First-principles data

- hexagonal WC (space group P-6m2): r²SCAN+rVV10//rev-vdW-DF2 (remark: not checked against measurements) heat of formation -0.20 eV atom⁻¹; vs measured: formation enthalpy = -40.16 kJ/mol, or -0.2081 eV/atom (powder, 298.15 K, combustion calorimetry)
- MoOCl3 (space group #14): optB88-vdW//rev-vdW-DF2 (remark: not checked against measurements; has imaginary modes; open d shells are described poorly without a U) heat of formation (from solid Mo and O₂ gas and Cl₂ gas) -1.39 eV atom⁻¹
- Nb5B6 (space group Cmmm): rev-vdW-DF2 (remark: not checked against measurements) heat of formation -0.80 eV atom⁻¹
- TiN (space group #225): optB86b-vdW on r²SCAN geometries heat of formation -1.94 eV atom⁻¹; vs measured: formation enthalpy = -336.8 kJ/mol, or -1.745 eV/atom (NaCl type, 298 K)
- VC (space group #225): r²SCAN+rVV10 on rescaled r²SCAN geometries (remark: run without spin, though r2SCAN would give the crystal moments) heat of formation -0.59 eV atom⁻¹; vs measured: formation enthalpy = -101.7 kJ/mol, or -0.527 eV/atom (NaCl type, 298 K)
- MnP-type RhSi: r²SCAN+rVV10//rev-vdW-DF2 in VASP heat of formation -0.84 eV atom⁻¹; vs measured: RhSi (P213): formation enthalpy = -122.17 kJ/mol
- Pt5Al3 (space group #55): optB88-vdW//rev-vdW-DF2 heat of formation -0.91 eV atom⁻¹; vs measured: formation enthalpy = -704 kJ/mol (quoted from the de Boer and Pretorius compilations)
- Nb4N5 (space group #87): optB88-vdW//rev-vdW-DF2 (remark: not checked against measurements) heat of formation -1.23 eV atom⁻¹
- NbC (space group #225): RPBE on r²SCAN geometries heat of formation (against diamond) -0.61 eV atom⁻¹
- fcc ScH2: r²SCAN+rVV10//rev-vdW-DF2 (remark: not checked against measurements; counts from a magnetic state of an element, which rev-vdW-DF2 finds nonmagnetic) heat of formation -0.78 eV atom⁻¹; vs measured: formation enthalpy = -200 kJ/mol
- rhombohedral Ni3C: RPBE//rev-vdW-DF2 (remark: not checked against measurements) heat of formation 0.07 eV atom⁻¹; vs measured: Ni3C (hexagonal, R-3c): formation enthalpy = 36 kJ/mol (298 K)
- ZrI3 (space group P63/mcm): rev-vdW-DF2 (remark: not checked against measurements; has imaginary modes) heat of formation (from solid Zr and I₂ gas) -1.27 eV atom⁻¹